Calculated properties

BaAg2SnS4 (space group I222) / r²SCAN+D4 / lattice constant a: 6.843 Å / lattice constant b: 7.191 Å / lattice constant c: 8.155 Å [observed: a = 6.885, b = 7.122, c = 8.136 Å (single crystal, single-crystal X-ray diffraction, on the paper's own axes)]
Tl2Hg3Te4 (space group C2/c) / BEEF-vdW / lattice constant a: 13.508 Å / lattice constant b: 7.515 Å / lattice constant c: 14.922 Å / cell angle β: 117.37 degrees
PrAs (space group Fm-3m) / optB86b-vdW / lattice constant a: 6.044 Å [observed: a = 6 Å (NaCl type (B1))]
B2 TiRu (space group Pm-3m) / HSE06 / lattice constant a: 3.057 Å [observed: a = 3.067 Å (B2)]
rhombohedral chromium tribromide / r²SCAN+rVV10 / lattice constant a: 6.326 Å / lattice constant c: 18.326 Å [observed: a = 6.27, c = 18.269 Å (rhombohedral layered, 300 K, hexagonal setting, X-ray powder diffraction)]
MnPS3 (manganese phosphorus trisulfide) (space group C2/m) / LAK / lattice constant a: 6.139 Å / lattice constant b: 10.636 Å / lattice constant c: 6.955 Å / cell angle β: 106.90 degrees [observed: a = 6.05, b = 10.52, c = 6.8 Å (monoclinic layered, powder, 300 K, diffraction, on the paper's own axes)]
m-gallium telluride / HSE06+D3 / lattice constant a: 16.923 Å / lattice constant b: 4.049 Å / lattice constant c: 10.240 Å / cell angle β: 102.78 degrees [observed: a = 17.404, b = 4.077, c = 10.456 Å (on the paper's own axes)]
almandine garnet Fe3Al2Si3O12 / r²SCAN0 / lattice constant a: 11.460 Å [observed: a = 11.526 Å (almandine)]
chalcopyrite zinc silicon arsenide / r²SCAN+rVV10 / lattice constant a: 5.586 Å / lattice constant c: 10.893 Å [observed: a = 5.606, c = 10.886 Å (chalcopyrite, 298 K)]
anatase (titanium dioxide) / HSE06 / lattice constant a: 3.761 Å / lattice constant c: 9.588 Å [observed: a = 3.785, c = 9.514 Å (anatase)]
α-GeTe (space group R3m) / BEEF-vdW / lattice constant a: 4.252 Å / lattice constant c: 11.545 Å [observed: a = 4.165, c = 10.67 Å (rhombohedral distorted rocksalt, 309 K, hexagonal setting, neutron powder diffraction)]
CsLu7S11 (space group Cmce) / LAK / lattice constant a: 15.393 Å / lattice constant b: 13.479 Å / lattice constant c: 18.933 Å [observed: a = 15.228, b = 13.357, c = 18.777 Å (293 K, diffraction, on the paper's own axes)]
GaCl3 (gallium trichloride) (space group C2/m) / r²SCAN+D3 / lattice constant a: 11.990 Å / lattice constant b: 6.799 Å / lattice constant c: 7.004 Å / cell angle β: 125.79 degrees
BiCdO2Cl (space group P2_1/m) / LDA / lattice constant a: 5.930 Å / lattice constant b: 4.103 Å / lattice constant c: 7.460 Å / cell angle β: 100.64 degrees [observed: a = 7.588, b = 4.14, c = 6.059 Å (293 K, powder X-ray diffraction, on the paper's own axes)]
CrB-type scandium monosilicide / PBE+D3 / lattice constant a: 3.936 Å / lattice constant b: 9.789 Å / lattice constant c: 3.626 Å [observed: a = 3.988, b = 9.882, c = 3.659 Å (powder, experimental cell quoted from ICSD 42946, on the paper's own axes)]
alpha-diniobium carbide (space group Pnma) / optB86b-vdW / lattice constant a: 10.935 Å / lattice constant b: 3.087 Å / lattice constant c: 4.964 Å
OsAl2 (space group I4/mmm) / r²SCANh / lattice constant a: 3.148 Å / lattice constant c: 8.299 Å [observed: a = 3.162, c = 8.302 Å]
C14 HfAl2 / r²SCAN0 / lattice constant a: 5.235 Å / lattice constant c: 8.614 Å [observed: a = 5.23, c = 8.651 Å (Zn2Mg type)]
diaspore (aluminum oxyhydroxide) (space group Pnma) / vdW-DF-cx / lattice constant a: 9.448 Å / lattice constant b: 2.854 Å / lattice constant c: 4.388 Å [observed: a = 9.425, b = 2.845, c = 4.401 Å (diffraction, on the paper's own axes)]
B20 manganese monosilicide / BLYP / lattice constant a: 4.587 Å [observed: a = 4.559 Å (B20, polycrystal, XRD Rietveld refinement)]
Ag2VI3O11 (space group Pbca) / r²SCAN+rVV10 / lattice constant a: 7.051 Å / lattice constant b: 34.616 Å / lattice constant c: 7.718 Å
CsCl-type cesium iodide / PBE+D3 / lattice constant a: 4.561 Å [observed: a = 4.57 Å (298 K)]
B2 RuGa (space group Pm-3m) / OFR2 / lattice constant a: 2.992 Å [observed: a = 3.01 Å (CsCl type)]
Rb4Ge(P2Se6)2 (space group Pca2_1) / r2SCAN / lattice constant a: 14.485 Å / lattice constant b: 7.455 Å / lattice constant c: 24.608 Å [observed: a = 14.188, b = 7.357, c = 24.291 Å (293 K, diffraction, on the paper's own axes)]
CsCl-type HfRh / AM05 / lattice constant a: 3.226 Å [observed: a = 3.227 Å (CsCl type, X-ray diffraction)]
cubic Laves phase LuIr2 / MS2 / lattice constant a: 7.423 Å [observed: a = 7.443 Å (C15)]
EuCdGeS4 (space group Ama2) / AM05 / lattice constant a: 10.128 Å / lattice constant b: 10.029 Å / lattice constant c: 6.403 Å
cubic lead fluoride / BLYP / lattice constant a: 6.063 Å [observed: a = 5.94 Å (β, fluorite)]
TiCoSn (space group F-43m) / vdW-DF-cx / lattice constant a: 5.880 Å [observed: a = 6.009 Å (diffraction)]
alpha-WB (space group I41/amd) / B3LYP / lattice constant a: 3.148 Å / lattice constant c: 17.042 Å [observed: a = 3.097, c = 16.957 Å (B_g (MoB type))]
CaCl2-type CaBr2 (space group Pnnm) / HSEsol / lattice constant a: 6.518 Å / lattice constant b: 6.861 Å / lattice constant c: 4.316 Å [observed: a = 6.584, b = 6.871, c = 4.342 Å (diffraction, on the paper's own axes)]
Cs2CuCl4 (cesium tetrachlorocuprate) (space group Pnma) / PBE / lattice constant a: 10.077 Å / lattice constant b: 7.806 Å / lattice constant c: 12.525 Å [observed: a = 9.753, b = 7.609, c = 12.394 Å (powder XRD, on the paper's own axes)]